Computed values

crystal & space group & functional & result & observed \\
\hline
Pt (platinum) & R$\bar{3}$m & EAM (force field) & isotropic shear modulus μ (Hill approximation) 32.77 GPa; E$_{Hill}$ 94.60 GPa; structural energy difference ΔE relative to the fcc phase 2.01 meV atom⁻¹; Poisson's ratio (Voigt–Reuss–Hill average) 0.443; polycrystalline longitudinal sound velocity 3.866 km s⁻¹; speed of sound (shear waves, polycrystal) 1.235 km s⁻¹ & Pt (Fm-3m): shear modulus 63.7 GPa (single crystal, 300 K, inelastic X-ray scattering), Young's modulus 168 GPa (isotropic), longitudinal speed of sound 4.08 km/s (ultrasonic), transverse speed of sound 1730 m/s (293 K); Pt (fcc, Fm-3m): Poisson's ratio 0.38 \\
FeRuO$_{4}$ & Imm2 & CHGNet 0.3.0 (machine-learned potential) & isotropic shear modulus μ (Hill approximation) 47.53 GPa; E$_{Hill}$ 126.6 GPa; Poisson's ratio (Voigt–Reuss–Hill average) 0.331; polycrystalline longitudinal sound velocity 5.769 km s⁻¹; speed of sound (shear waves, polycrystal) 2.898 km s⁻¹; θ$_{D}$ from elastic constants 437.7 K & - \\